Simulation summary

compound  symmetry  case  expt.  method  computed energy band gap [eV]
Ge$_{2}$SbScSe$_{5}$  -  sheet  -  LDA  0.68
PdNiTe4  P2/m  -  -  r²SCAN  0.00
Au$_{6}$ScMg  No. 187  1 + 1 superlattice  -  r²SCAN  0.00
PbZrBa$_{2}$O$_{6}$  No. 123  2 + 2 superlattice  -  PBEsol  0.00
MoSSe  -  sheet, two layers, parallel, Se over a hollow  -  PBE  0.87
ZnCoRuSi  No. 216  -  -  LDA  0.00
CsLaHf2O6  Amm2  -  -  PBEsol  3.30
SbSI  Pnma  -  band gap = 1.88 eV  LDA  1.44